Computed values

cubic perovskite CsPbI₃, at 2 GPa by PBEsol+D3 => mean atomic volume 44.0 A^3/atom [lab value: CsPbI3 (Pnma) at ambient pressure: volume = 44.51 Å³/atom (295 K, diffraction)]
Mg₄GeSiO₈ (P3m1), on the lattice of Mg4SnSiO8 by PBEsol => orientationally averaged effective hole mass (harmonic average) 3.971 m₀
HfPtNi₂Si₄ (Pm) by SCAN => DOS near EF (about ±0.2 eV) 0.387 states/eV per atom
In₂GaAlP₄ (I4̄), +1% biaxial strain in the (100) plane by GFN1-xTB (tight binding) => ΔE vs. the undeformed cell 1.333 meV/atom, mean in-plane stress (negative in compression) 0.904 GPa
Y4PO4Cl (C2/m) by PBE => ⟨d⟩ from the P site to its 4 NNs 2.952 Å
Al₂AsSb (R3m) by HSE06@PBE => calculated band gap Eg 1.08 eV
InGaN2 (P3m1) by PET-OMat-S (machine-learned potential) => lowest zone-centre optic mode frequency (negative when imaginary) 111.1 1/cm
SrSi₂ (P4₁32), +2.25% biaxial strain in the (001) plane, other dimensions held by SevenNet-0 (machine-learned potential) => ΔE vs. the undeformed cell 7.588 meV/atom, mean in-plane stress (negative in compression) 2.199 GPa